Simulation summary

compound; space group; theory; result; expt.
Mg2Cu; No. 70; r2SCAN+rVV10; formation energy per atom -0.08 eV per atom; formation enthalpy = -29.41 kJ/mol (calorimetry)
RbIClF; No. 8; r2SCAN+rVV10; V/N 31.5 Å^3/atom; -